Simulation summary

Experiment gives Co2TiGa (Fm-3m) a formation enthalpy of -217 kJ/mol (give or take 0.027, at 298 K, by direct synthesis calorimetry). At the DFT (r2SCAN) level, Co₂TiGa (space group Fm3̄m, No. 225) shows an enthalpy of formation of -0.51 eV atom⁻¹.
According to PBE0, Ba₄B₁₁O₂₀F (space group Cmc2₁, No. 36) has an enthalpy of formation of -2.82 eV atom⁻¹.
In experiments on SbO2 (Pna21), a = 5.434, b = 4.809, c = 11.779 Å (single crystal, single-crystal X-ray diffraction, on the paper's own axes). At the r2SCAN+D4 level, alpha-SbO₂ shows a length of lattice vector a of 5.438 angstrom, a lattice parameter b of 4.819 angstrom and a cell length c of 11.809 angstrom.
In experiments on RbTbSe2 (R-3m), a = 4.22, c = 23.631 Å (153 K, X-ray diffraction). At the vdW-DF2 level, RbTbSe₂ (space group R3̄m, No. 166) shows a length of lattice vector a of 4.351 angstrom and a cell length c of 24.196 angstrom.
In experiments on SrZrO3 (Pnma), the formation enthalpy is -1767.3 kJ/mol (298 K). At the revPBE level, orthorhombic SrZrO₃ (space group Pnma, No. 62) shows an enthalpy of formation of -3.12 eV atom⁻¹.
When NbB (Cmcm) is measured, the Debye temperature is 566 K (calorimetric, traces of Nb3B2, low-temperature specific heat). At the optB88-vdW level, CrB-type NbB (space group Cmcm) shows a longitudinal velocity of sound of 8.32 km s⁻¹, a speed of sound (shear) of 5.07 km s⁻¹ and a Debye temperature of 737 K.
In the lab, LiF (Fm-3m) shows a refractive index of 1.3832 (at 1500 nm, 296.75 K). According to r2SCAN with independent particles and G0W0's gap, at 589 nm, rocksalt LiF (r2SCAN-optimized structure) has a refr. index of 1.34 and an optical anisotropy Δn of 0.000.
According to vdW-DF2, MAX-phase Ti₂GeC has an elastic stiffness coefficient c33 of 247 GPa, an elastic stiffness coefficient c44 of 88.8 GPa and an elastic stiffness coefficient c66 of 86.7 GPa.